Computed values

In the lab, Sn (Fd-3m) at ambient pressure shows a volume of 34.19 Å³/atom (diffraction). PBE+D3(BJ) predicts that alpha-Sn (pressure: 0.5 GPa) has an atomic volume of 35.4 Å3/atom.

PET-OMAD-S (machine-learned potential) predicts that B2 AlRh (uniaxial strain ∥ [111]: -1%) has an atomic volume of 13.0 Å3/atom.

LDA gives Ga2PSb in P-4m2 an atomic volume of 23.6 Å3/atom.

Measurements on unstrained CdTi (P4/nmm) find a volume of 18.88 Å³/atom (diffraction). PBEsol predicts that CdTi in P4/nmm ((001)-plane biaxial strain: +1%) has an atomic volume of 18.4 Å3/atom.

LDA gives AlBN₂ in P4̄m2 ((001)-plane biaxial strain: +3%) an atomic volume of 8.2 Å3/atom.

PBEsol gives antiperovskite CdCNi₃ in Pm3̄m an atomic volume of 11.1 Å3/atom.

Experimentally, Na2Te (Fm-3m) at ambient pressure has a volume of 32.42 Å³/atom (diffraction). LDA predicts that Na2Te in Fm-3m (at 1.5 GPa) has an atomic volume of 28.5 Å3/atom.

Experimentally, MgLu (Pm-3m) has a volume of 25.33 Å³/atom (diffraction). PBEsol gives B2 MgLu an atomic volume of 24.9 Å3/atom.